DFT results

| Compound | Symmetry | Case | Theory | Remark | Result | measured |
|---|---|---|---|---|---|---|
| Al1 Au2 Zn1 | P4/mmm | - | DFT-HSE06 | - | single-crystal elastic constant C13 125.8 GPa; single-crystal elastic constant C33 138.5 GPa; single-crystal elastic constant C44 51.00 GPa; Voigt-Reuss-Hill Poisson ratio ν_VRH 0.416; longitudinal sound speed in the polycrystalline material 3.570 km/s; transverse sound velocity v_t of the polycrystalline aggregate 1.355 km/s | - |
| Au1 Cu1 Pd4 Sn4 | C2/m | - | rev-vdW-DF2 | doubtful: it includes the strain energy of another functional's geometry | alloy formation enthalpy from the P-3m1 parent compounds Pd2AuSn2 and Pd2CuSn2 2.690 meV per atom | - |
| Cu1 Ga3 Sb2 Te2 | P-4m2 | - | PET-MAD-S 1.6 (machine-learned potential) | - | formation energy from the elements -0.29 eV/atom | - |
| Pb4 S3 Se2 Zn1 | R3m | - | MS-B86bl | - | effective mass of electrons 0.26 m_e | - |
| Al2 Cu3 Ni1 | Cmmm | - | DFT (LDA) | - | computed bandgap energy 0.00 eV | - |
| Ca1 O4 V1 Zn1 | Imma | - | DFT-PBEsol | - | volume 12.0 Å3/atom | - |
| As3 In5 N1 Sb1 | R3m | at p = 0.5 GPa | DFT-HSE06 | - | volume 26.7 Å3/atom | - |
| Ta3Co | P4/mmm | - | DFT (LDA) | - | computed bandgap energy 0.00 eV | - |
| PdSn4 | Ccce | on the lattice of AuSn4 | DFT-PBEsol | - | lowest zone-center optical phonon frequency (negative if imaginary) 41.28 1/cm | - |
| Cl6 Cs1 In1 K2 | R3 | (0001) biaxial strain, ε = +1% | DFT-r2SCAN | - | a-axis lattice constant 7.795 Å; unit cell dimension c 19.87 Å; crystallographic density D_x 2.567 g/cm³; average nearest-neighbour interatomic distance 2.741 Å; smallest first-neighbour distance of potassium 3.076 Å; longest K bond length in the first coordination shell 3.311 Å | - |
| Mg2 S4 Si1 | Fd-3m | - | DD-PBE0 | - | computed bandgap energy 2.52 eV | - |
| ordered Mg0.75Hg0.25Te | P-43m | - | DFT-PBEsol | doubtful | static relative permittivity 10.7 | - |
| La2AgCu | Amm2 | - | MACE-MPA-0 (machine-learned potential) | - | G_VRH 11.15 GPa; aggregate Young's modulus Y (VRH) 30.78 GPa; Voigt-Reuss-Hill Poisson ratio ν_VRH 0.380; longitudinal sound speed in the polycrystalline material 2.893 km/s; transverse sound velocity v_t of the polycrystalline aggregate 1.274 km/s; Debye temperature from elastic constants 142.5 K | - |
| Ge2Sn5Si | Cmm2 | -3% biaxial strain in the (001) plane | DFT-r2SCAN | - | average DOS within approximately ±0.2 eV of the Fermi level 0.069 states/eV per atom; strain energy 16.46 meV per atom; average in-plane stress (tensile positive) -2.957 GPa | - |
| K1 Se4 Te1 Tl1 | Cm | (001) biaxial strain, ε = +2.4% | DFT-r2SCAN | - | strain energy 3.968 meV per atom; average in-plane stress (tensile positive) 0.818 GPa | - |
| Be3ZnS3Se | P3m1 | - | DFT-HSE06 | - | computed bandgap energy 4.02 eV | - |
| tetragonal MoB | - | (100) biaxial strain, ε = -0.8% | DFT-PBEsol | without LO-TO splitting | ω_max(Γ) 692 1/cm | - |
| Hg1 Mg2 Se4 Zn1 | P3m1 | - | DFT-PBEsol | - | K_0 51 GPa | - |
| K2 Pb1 Sb2 Sn1 | P3m1 | with the lattice vectors of K2PbSnAs2 | DFT-HSE06 | - | computed smallest valence-to-conduction band gap at the same k-point 1.230 eV | - |
| ordered ScSb0.2P0.8 | Immm | - | OFR2 | - | average DOS within approximately ±0.2 eV of the Fermi level 0.146 states/eV per atom | - |
| Al2 Ca3 Te6 | R3 | (0001) biaxial strain, ε = -2% | PET-OMAD-S (machine-learned potential) | - | strain energy 3.581 meV per atom; average in-plane stress (tensile positive) -0.911 GPa | - |
| PdPtNi2GeSi | P4mm | -1.6% uniaxial strain along [110] | DFT-r2SCAN | - | a-axis lattice constant 3.554 Å; unit cell dimension c 6.157 Å; crystallographic density D_x 11.10 g/cm³; average nearest-neighbour interatomic distance 2.346 Å; smallest first-neighbour distance of platinum 2.472 Å; longest Pt bond length in the first coordination shell 3.044 Å | - |
| GePb4C | Cm | - | DFT-r2SCAN | - | crystallographic density D_x 8.412 g/cm³; average nearest-neighbour interatomic distance 2.375 Å; a-axis lattice constant 14.27 Å; b-axis lattice constant 3.588 Å; unit cell dimension c 8.581 Å; conventional-cell β 124.8 deg | - |
| Ge1 O8 Si2 Sn1 | Cmmm | - | PET-OMat-S (machine-learned potential) | without LO-TO splitting | ω_max(Γ) 829 1/cm | - |
| Sc2TiSnN | P4/mmm | - | DFT-HSE06 | doubtful: a missing or small moment may come from starting with too little spin, or none | average DOS within approximately ±0.2 eV of the Fermi level 0.721 states/eV per atom | - |
| Fe1 Hf2 Mo1 | Fm-3m | - | RPA@PBEsol | doubtful: it includes the strain energy of another functional's geometry | formation energy from the elements -0.08 eV/atom | - |
| Cr1 F6 Rb1 | R-3 | (0001) biaxial strain, ε = -2.4% | DFT-r2SCAN | - | a-axis lattice constant 7.278 Å; unit cell dimension c 7.518 Å; crystallographic density D_x 3.632 g/cm³; average nearest-neighbour interatomic distance 1.904 Å; smallest first-neighbour distance of fluorine 1.767 Å; longest F bond length in the first coordination shell 1.767 Å | - |
| Sc3VO4Br4 | Fmm2 | at 1.5 GPa | HSE06+D3(BJ) | - | computed bandgap energy 3.07 eV | - |
| Bi1 Fe1 O3 | Pm | - | TM | not the ground state | volume 13.4 Å3/atom | Bi1 Fe1 O3 (R3c): volume 12.36 Å³/atom (296 K, diffraction) |
| Ag1 Rh2 Y3 | P4/mmm | (001) biaxial strain, ε = -1.5% | DFT-PBEsol | - | computed bandgap energy 0.00 eV | - |
| B2 CoAl | Pm-3m | (111) biaxial strain, ε = +1% | HSE03 | - | computed bandgap energy 0.00 eV | unstrained CoAl (Pm-3m): band gap 0 eV (metallic, no gap) |
| Au1 Cr1 Pd4 | Pmmm | - | DFT-HSE06 | - | average DOS within approximately ±0.4 eV of the Fermi level 0.601 states/eV per atom; DOS spin polarization near E_F 27.01 %; maximum site-projected spin moment 3.727 μB | - |